Calculated properties

DFT-HSE06 predicts that Th2Se3S (space group P-62m) has a calculated Eg of 0.79 eV.

r²SCAN+U gives Li3Mn2Sc3O8 (space group P3m1) a calculated Eg of 1.90 eV.

DFT-HSE06 gives Ba(SCN)2 (space group C2/c) a calculated Eg of 5.12 eV.

DFT-r2SCAN gives Mn3Rh (space group C2221) a calculated Eg of 0.00 eV.

DFT-r2SCAN gives K2NaMoO3F3 (space group P42nm) a calculated Eg of 3.34 eV.

evGW0 predicts that Si5As3H (space group C2/m) has a calculated Eg of 1.89 eV.

DFT-r2SCAN gives CeYPt4 (space group F-43m) a calculated Eg of 0.00 eV.

When BeO (P63mc) is measured, the band gap is 10.6 eV. DFT-HSE06 predicts that BeO (beryllium oxide) (space group P42/mnm) has a calculated Eg of 9.14 eV.

DFT-HSE06 predicts that BaIn2Te4 (space group Cccm) has a calculated Eg of 1.66 eV.

r²SCAN+rVV10 gives HgAu2SnSe4 (space group I-4) a calculated Eg of 1.38 eV.

DFT-r2SCAN gives Li2ZnO2 (space group Pna21) a calculated Eg of 2.78 eV.

DFT-r2SCAN predicts that ordered K0.5Na0.5CoO2 (space group I-4) has a calculated Eg of 0.10 eV.

DFT-r2SCAN gives AgPdF3 (space group Pm-3m) a calculated Eg of 0.52 eV.

DFT-r2SCAN predicts that K7NaBaCu (space group P-3m1) has a calculated Eg of 0.00 eV.

r²SCAN+rVV10 gives Ag2BaGeTe4 (space group I222) a calculated Eg of 0.00 eV.

DFT-HSE06 predicts that CdHfO3 (space group R3c) has a calculated Eg of 4.07 eV.

Experimentally, PrN (Fm-3m) has a smallest direct gap of 1.03 eV (optical absorption edge). DFT-HSE06 predicts that rock-salt praseodymium nitride (space group Fm-3m) (remark: 4f levels left out) has a calculated Eg of 0.54 eV.

DFT-HSE06 gives Be2HCl3 (space group P-31m) a calculated Eg of 7.15 eV.

r²SCAN0 gives elpasolite K2LiScF6 (space group Fm-3m) a calculated Eg of 10.86 eV.

DFT-HSE06 gives TlCuS (space group P4/nmm) a calculated Eg of 0.79 eV.

DFT-HSE06 predicts that Li3P7 (space group P63) has a calculated Eg of 3.20 eV.

r²SCAN+rVV10 gives SrYb2(PO4)2 (space group R-3m) a calculated Eg of 1.00 eV.

DFT-r2SCAN predicts that Fe3Pt (space group Pm-3n) has a calculated Eg of 0.00 eV.

DFT-r2SCAN predicts that YBO3 (yttrium borate) (space group P212121) has a calculated Eg of 5.75 eV.